First-principles data

1. GeSi$_{2}$Sn (Imm2): r²SCAN lattice constant a 4.072 Å, lattice constant b 13.44 Å, lattice constant c 7.068 Å
2. strontium platinum copper silicide SrPt$_{2}$CuSi$_{2}$ (P$\bar{3}$m1), point defect As$_{\mathrm{Si}}$, on 1 of 8 sublattice sites: r²SCAN lattice constant a 4.169 Å, lattice constant c 7.284 Å, mean distance from the doped site to its 7 nearest neighbours 2.758 Å, change in volume per atom 0.553 %
3. C$_{8}$Ge$_{4}$Hf$_{15}$TiZn$_{4}$ (P3m1): r²SCAN lattice constant a 6.535 Å, lattice constant c 13.76 Å
4. Hf-Zn-Al compound Hf$_{2}$Zn$_{3}$Al$_{3}$ (Pmmm), point defect Ga$_{\mathrm{Zn}}$ (next to 4 Al, 4 Hf and 4 Zn), on 1 of 12 sublattice sites: r²SCAN lattice constant a 4.029 Å, lattice constant b 4.029 Å, lattice constant c 8.005 Å, mean distance from the doped site to its 12 nearest neighbours 2.857 Å, change in volume per atom 0.074 %
5. Ca$_{2}$F$_{2}$Te (I4/mmm), point defect Ag$_{\mathrm{Ca}}$, on 1 of 10 sublattice sites: r²SCAN lattice constant a 3.957 Å, lattice constant c 12.77 Å, mean distance from the doped site to its 4 nearest neighbours 2.896 Å, change in volume per atom 2.507 %
6. MgSeTe$_{3}$Zn$_{3}$ (Pmm2): HSE lattice constant a 4.329 Å, lattice constant b 8.611 Å, lattice constant c 6.113 Å
7. hexagonal Gd$_{2}$O$_{3}$, point defect Mo$_{\mathrm{Gd}}$, on 1 of 12 sublattice sites: GGA-PBEsol lattice constant a 3.670 Å, lattice constant c 5.862 Å, mean distance from the doped site to its 7 nearest neighbours 2.354 Å, change in volume per atom -1.275 %
8. chromium gallium arsenide Cr$_{6}$GaAs (Pm$\bar{3}$), point defect Hg$_{\mathrm{Ga}}$, on 1 of 4 sublattice sites: r²SCAN lattice constant a 4.567 Å, mean distance from the doped site to its 12 nearest neighbours 2.636 Å, change in volume per atom 1.884 %
9. β-B$_{3}$Si: r²SCAN lattice constant a 8.364 Å, lattice constant b 12.55 Å, lattice constant c 6.206 Å; vs observed: a = 8.39, b = 12.564, c = 6.213 Å (295 K, powder X-ray diffraction, on the paper's own axes)
10. Pt2Si (I4/mmm), Zn substituting for Pt, 3.12% Zn: r²SCAN lattice constant a 3.936 Å, lattice constant c 5.990 Å, mean distance from the doped site to its 10 nearest neighbours 2.701 Å, change in volume per atom 0.131 %
11. Sr-Mg-Hf-Pt compound SrMgHfPt$_{2}$ (I$\bar{4}$m2): r²SCAN lattice constant a 4.375 Å, lattice constant c 11.74 Å, density 10.06 g/cm³, mean distance to the nearest neighbour 2.828 Å, shortest distance between two atoms 2.688 Å
12. N$_{2}$TeZr$_{2}$ (P6$_{3}$/mmc): r²SCAN lattice constant a 3.705 Å, lattice constant c 14.09 Å
13. Hf-Ni-Cu compound HfNi$_{2}$Cu (I4/mmm): r²SCAN lattice constant a 3.786 Å, lattice constant c 7.275 Å
14. Ti-Mo-Mn compound TiMo$_{2}$Mn (F$\bar{4}$3m), point defect Ni$_{\mathrm{Mn}}$, on 1 of 8 sublattice sites: r²SCAN lattice constant a 6.118 Å, mean distance from the doped site to its 8 nearest neighbours 2.682 Å, change in volume per atom 0.024 %
15. TaNb14Sb (P4/mmm): r²SCAN lattice constant a 6.631 Å, lattice constant c 6.641 Å
16. AlAs$_{3}$In$_{5}$Sb$_{3}$ (Amm2): GGA-PBEsol lattice constant a 17.32 Å, lattice constant b 5.727 Å, lattice constant c 5.909 Å
17. Nb-Pt-Ga compound NbPt$_{9}$Ga$_{2}$ (P4/mmm), point defect Si$_{\mathrm{Ga}}$, on 1 of 4 sublattice sites: r²SCAN lattice constant a 3.951 Å, lattice constant c 11.75 Å, mean distance from the doped site to its 12 nearest neighbours 2.825 Å, change in volume per atom 0.500 %
18. α-MoNiO$_{4}$ (C2/m): HSE lattice constant a 9.599 Å, lattice constant b 8.786 Å, lattice constant c 7.629 Å, β of the conventional cell 114.0 °; vs observed: a = 9.566, b = 8.734, c = 7.649 Å (single crystal, 298 K, X-ray diffraction, on the paper's own axes)
19. strontium tungsten silver oxide Sr$_{2}$WAgO$_{6}$ (C2/m): r²SCAN lattice constant a 10.24 Å, lattice constant b 5.562 Å, lattice constant c 5.637 Å
20. Gd-Rh-In compound Gd$_{4}$RhIn (F$\bar{4}$3m), point defect Ge$_{\mathrm{In}}$, on 1 of 4 sublattice sites: GGA-PBEsol lattice constant a 13.50 Å, mean distance from the doped site to its 12 nearest neighbours 3.277 Å, change in volume per atom -1.274 %
21. PtAu3 (Pmm2), Pd substituting for Au (site 1 of 3), 1 in 24: r²SCAN lattice constant a 2.854 Å, lattice constant b 4.811 Å, lattice constant c 4.910 Å, mean distance from the doped site to its 12 nearest neighbours 2.860 Å, change in volume per atom -0.487 %
22. Cr-Pd compound CrPd$_{3}$ (Pm$\bar{3}$m): GGA-PBEsol lattice constant a 3.834 Å, density 10.94 g/cm³, mean distance to the nearest neighbour 2.711 Å, mean distance from Pd to its 12 nearest neighbours 2.711 Å
23. vanadium boride VB$_{2}$ (P$\bar{3}$m1), point defect F$_{\mathrm{B}}$, on 1 of 36 sublattice sites: r²SCAN lattice constant a 2.999 Å, lattice constant c 3.035 Å, mean distance from the doped site to its 3 nearest neighbours 1.975 Å, change in volume per atom 1.669 %
24. Pt-Sn compound Pt$_{2}$Sn$_{3}$ (P6$_{3}$/mmc), point defect W$_{\mathrm{Sn}}$ (10-fold site), 16.7% W doping: r²SCAN lattice constant a 4.336 Å, lattice constant c 12.86 Å, mean distance from the doped site to its 10 nearest neighbours 2.954 Å, change in volume per atom -3.077 %